Q: What does GGA-PBEsol give for P_S (next to 2 Cr and 1 Sb) in orthorhombic chromium antimony trisulfide (space group Pnma) (substituted fraction x = 1/24)?
A: The substitution energy E_sub is 1.41 eV.

Q: What does r²SCAN give for MoPt7N16 (space group P1) (close pair) (remark: doubtful)?
A: The maximum local spin moment is 0.668 μB and the pair binding energy (negative = bound) is -0.349 eV.

Task: estimate the optPBE-vdW result for monoclinic BiTeS (space group C2/m).
Answer: calculated band gap Eg 0.00 eV

Task: estimate the PET-OMAD-S (machine-learned potential) result for Pb_Zr in monoclinic ZrTi2TaN4 (space group P2/m) (substituted fraction x = 1/4).
Answer: substitution energy E_sub 7.54 eV

Task: estimate the HSE result for a (100) film of FeIr2Rh (film thickness ca. 8 Å, Miller indices {110} in the underlying tetragonal lattice, Cr substitution at the outermost Fe positions).
Answer: net magnetization 0.76 Bohr magnetons per atom

Q: What does r2SCAN+SOC give for Zn_Au in tetragonal Ba2CaAu (space group P4/mmm) (substituted fraction x = 1/8)?
A: The substitution energy E_sub is 1.23 eV.

Q: What does HSE give for an orthorhombic Pd5Zn2Si(100) slab (space group Pbam) (13.4 Å thick layer)?
A: The D(E) averaged from about 0.2 eV below to about 0.2 eV above EF is 0.246 states/eV per atom.

Task: estimate the LDA result for Pd_In in delafossite silver indium oxide (space group R-3m) (substituted fraction x = 1/7) (remark: doubtful: it includes the strain energy of another functional's geometry).
Answer: substitution energy E_sub 3.43 eV

Q: What does MGGAC give for the (100) surface of InAl4PSb4 (space group I-4) (9.6 Å film)?
A: The electron affinity χ is 4.51 eV.

Q: What does HSE06+D3(BJ) give for neutral v_Se (site 1 of 3) in monoclinic PdNb2Se6 (space group C2/m) (45 atoms per supercell, pure elements as reference) (remark: doubtful: it includes the strain energy of another functional's geometry)?
A: The E_form is 3.13 eV.

Task: estimate the MS-B86bl result for Fe_Ni (12-fold site) in tetragonal TiNi5Si (space group P4/mmm) (substituted fraction x = 1/20) (remark: doubtful: it includes the strain energy of another functional's geometry).
Answer: substitution energy E_sub 0.72 eV

Q: What does LDA give for a sheet of rhombohedral titanium(IV) telluride (space group R-3m) (number of layers: 4)?
A: The calculated band gap Eg is 0.00 eV.
Experiment gives bulk TiTe2 (P-3m1) a band gap of 0 eV (metallic, no gap).

Task: estimate the r²SCAN result for Ga5As4Sb (space group I-4).
Answer: cell volume per atom 23.9 Å³ per atom

Q: What does vdW-DF3-opt2 give for orthorhombic Y3RhPd2InSn2 (space group Amm2) (remark: doubtful: it includes the strain energy of another functional's geometry)?
A: The E_f is -0.93 eV/atom.

Q: What does r2SCAN+D3(BJ)+SOC give for trigonal Ti2As (space group P31m)?
A: The D(E) averaged from about 0.4 eV below to about 0.4 eV above EF is 0.939 states/eV per atom.

Task: estimate the PET-OMAD-S (machine-learned potential) result for cubic W3Au (space group Pm-3n).
Answer: E_f 0.31 eV/atom

Task: estimate the HSE result for neutral v_S (next to 2 Ta and 1 Zr) in a sheet of Zr2TaS6 (27-atom supercell) (remark: doubtful).
Answer: D(E) averaged from about 0.4 eV below to about 0.4 eV above EF 0.259 states/eV per atom

Task: estimate the HSE result for a sheet of monoclinic PbGeI4 (space group C2/m) (number of layers: 4).
Answer: E_vac − E_VBM 6.49 eV

Q: What does r²SCAN give for a trigonal CoPdSn2(10-10) slab (space group P-3m1) (10.2 Å thick layer)?
A: The work function Φ is 4.24 eV.

Task: estimate the WC result for Mn_Ni (9-fold site) in a sheet of TaNi2Te3 (substituted fraction x = 1/12) (remark: doubtful: the result may have an error that comes from the set-up or the analysis).
Answer: work function Φ 4.52 eV

Task: estimate the HSE result for a monoclinic Sr3Cr2O8(100) slab (space group C2) (4.3 Å thick layer).
Answer: maximum local spin moment 0.824 μB

Task: estimate the SCAN+rVV10 result for Y substituting for Sr in BaSr2AlO4F (space group I4/mcm) (1 in 8).
Answer: net μ_spin per cell 1 μB and maximum local spin moment 0.518 μB

Q: What does r²SCAN give for a tetragonal ordered Ga0.5Al0.5Bi(110) slab (space group I-42d) (9.0 Å thick layer)?
A: The electron affinity χ is 3.75 eV.

Task: estimate the PBEsol+DMFT result for Ti_Cu (site 2 of 2) in tetragonal Cu2ZnGeTe4 (space group I-4) (substituted fraction x = 1/8).
Answer: max. long-lived d moment (PM state) 1.536 μB and instantaneous d-shell moment (maximum over sites) 2.086 μB

Q: What does r²SCAN give for neutral v_Lu in rhombohedral Lu3Pd4 (space group R-3) (28-atom supercell)?
A: The D(E) averaged from about 0.4 eV below to about 0.4 eV above EF is 0.414 states/eV per atom.

Q: What does PET-OMat-S (machine-learned potential) give for tetragonal Co2Ni3Cu2 (space group I4mm)?
A: The lowest ω_opt(Γ) (< 0 if imaginary) is 86.21 cm⁻¹.

Q: What does r²SCAN give for neutral v_P (site 1 of 3) in triclinic Ga2Al3N2P3 (space group P1) (30-atom supercell)?
A: The mean radial displacement of the defect's first coordination shell (positive outward) is -0.161 Å and the maximum change in position of a host atom is 0.369 Å.

Task: estimate the r²SCAN result for Na_Sr (site 2 of 2) in rhombohedral Sr2CuSi (space group R3m) (substituted fraction x = 1/26).
Answer: D(E) averaged from about 0.4 eV below to about 0.4 eV above EF 0.588 states/eV per atom

Q: What does HSE06+D3(BJ) give for Ta_Hf (site 3 of 4) in monoclinic ordered HfS0.25Se1.75 (space group Pm) (substituted fraction x = 1/8) (remark: doubtful)?
A: The calculated width of the largest electronic gap close to EF is 0.516 eV, the net μ_spin per cell is 0.500 μB and the maximum local spin moment is 0.232 μB.

Q: What does r2SCAN+D3(BJ) give for monoclinic ordered SnS1.5Se0.5 (space group Cm)?
A: The mean interlayer spacing ⟨d⟩ is 6.035 Å.

Q: What does r²SCAN give for monoclinic AuGa5Te8 (space group C2)?
A: The unit-cell parameter a is 8.557 Å, the b-axis lattice constant is 11.95 Å and the unit-cell edge length c is 8.554 Å.

Task: estimate the r2SCAN+SOC result for In_Pt in orthorhombic WPt2 (space group Immm) (25% In-doped).
Answer: D(E) averaged from about 0.4 eV below to about 0.4 eV above EF 0.610 states/eV per atom